Task: estimate the PET-OMat-S (machine-learned potential) result for the (010) face of M'-type YTaO₄ (slab thickness = 5.4 Å).
Answer: surface energy per unit area 0.54 J m-2

Task: estimate the r²SCAN+D3(BJ) result for WMoTe₄ (Cm) (remark: doubtful).
Answer: electron effective mass 0.54 mₑ

Q: What does LDA give for the (001) face of rock-salt HfN (Fm-3m) (slab thickness = 11.3 Å) (remark: doubtful: it includes the strain energy of another functional's geometry)?
A: The surface energy per unit area is 1.91 J m-2.

Q: What does PBE give for HfTiSi2 (Pmc21)?
A: The density of states N(E) averaged over approximately EF ± 0.4 eV is 0.342 states/eV per atom.

Q: What does PBEsol+D3 give for InGaSb2 (P3m1)?
A: The formation energy per atom is -0.07 eV/atom.

Q: What does PBE give for the (001) face of B1 TaC (slab thickness = 6.7 Å) (remark: doubtful: it includes the strain energy of another functional's geometry)?
A: The surface energy per unit area is 1.53 J m-2.
Experiment gives TaC (phase not stated) a mean surface energy of 1.29 J/m² (1373 K).

Q: What does PBE give for Al substituting for Zn in CdZnSn2O6 (R3) (1 in 4)?
A: The a is 5.484 Å, the lattice parameter c is 14.53 Å, the average distance from the impurity site to the 3 nearest atoms is 1.948 Å and the volume change per atom is -0.954 %.

Task: estimate the PBEsol result for NaSbN2 (I-42d).
Answer: cell volume per atom 15.5 Å³ per atom

Q: What does PBEsol give for the point defect Bi(Si) (11-fold site) in Fe₃Al₂Si₃ (P-1) (1 in every 12 substituted)?
A: The a is 4.634 Å, the unit-cell parameter b is 6.329 Å, the lattice parameter c is 7.524 Å, the average distance from the impurity site to the 11 nearest atoms is 2.673 Å and the volume change per atom is 4.195 %.

Q: What does rev-vdW-DF2 give for GeSb2Se2Te2 (R3m)?
A: The a is 4.161 Å, the lattice parameter c is 39.90 Å, the crystallographic density Dx is 6.073 g cm⁻³, the average distance from each atom to its closest neighbor is 2.878 Å and the mean spacing of neighbouring layers is 13.30 Å.

Q: What does optB88-vdW give for a (111) slab of Ir₂P (~10 Å thick, outermost Ir replaced by Ru)?
A: The density of states N(E) averaged over approximately EF ± 0.2 eV is 0.805 states/eV per atom.

Q: What does PBE give for the neutral point defect v(Ge) (site 4 of 4) in SnSi₃Ge₄ (P3m1) (32-atom supercell, elemental reference states)?
A: The ΔEf is 2.86 eV.

Task: estimate the HSE06@PBE result for a free-standing 2D crystal of WMoSe₂Te₂ (Cm) (1L nanosheet).
Answer: computed lowest direct bandgap 1.811 eV

Task: estimate the PET-OMat-S (machine-learned potential) result for Mn₂CoNi (P4/mmm).
Answer: elastic stiffness constant C44 101.5 GPa, Poisson's ratio (Voigt–Reuss–Hill average) 0.309, polycrystalline P-wave velocity 5.828 km/s, polycrystalline transverse sound velocity 3.066 km/s and Debye temperature derived from elastic moduli 445.2 K

Task: estimate the PBE+D3(BJ) result for a free-standing 2D crystal of HfTiSe₄ (C2/m) (1L nanosheet).
Answer: cleaving energy 0.48 J m-2

Task: estimate the HSE06@PBE result for the (110) surface of RbAuO (I4/mmm) (7.0 Å film).
Answer: ionization energy 4.36 eV

Q: What does r²SCAN+rVV10 give for the (010) face of MgSiP₂ (Pna2₁) (slab thickness = 8.1 Å)?
A: The computed lowest direct bandgap is 1.899 eV.
As measured, bulk MgSiP2 (chalcopyrite, I-42d) has a band gap of 2.34 eV (UV-vis-NIR transmittance).

Task: estimate the PBEsol+D3 result for the neutral point defect Sᵢ in ZnS (Cm) (30-atom supercell, Zn-rich conditions).
Answer: ΔEf 3.81 eV

Task: estimate the LDA result for NbW (Cmmm).
Answer: density of states N(E) averaged over approximately EF ± 0.2 eV 0.590 states/eV per atom and mean carrier speed at the Fermi energy 7.918 10⁵ m/s

Q: What does TPSS give for Si₁₀C₈SnGe (P1)?
A: The density of states N(E) averaged over approximately EF ± 0.4 eV is 0.094 states/eV per atom.

Q: What does BLYP give for CuRu₃ (Pm-3m) (remark: doubtful: it includes the strain energy of another functional's geometry)?
A: The formation energy per atom is 0.41 eV/atom.

Task: estimate the r²SCAN result for Cs₂SiCl₃F₃ (Fmm2).
Answer: electron effective mass 0.57 mₑ

Q: What does WC give for ZrN (P6₃/mmc) (remark: doubtful)?
A: The mean carrier speed at the Fermi energy is 4.682 10⁵ m/s.

Q: What does LDA give for the neutral point defect v(O) in CdO (F-43m) (32-atom supercell, O-rich conditions) (remark: doubtful: it includes the strain energy of another functional's geometry)?
A: The ΔEf is 2.83 eV.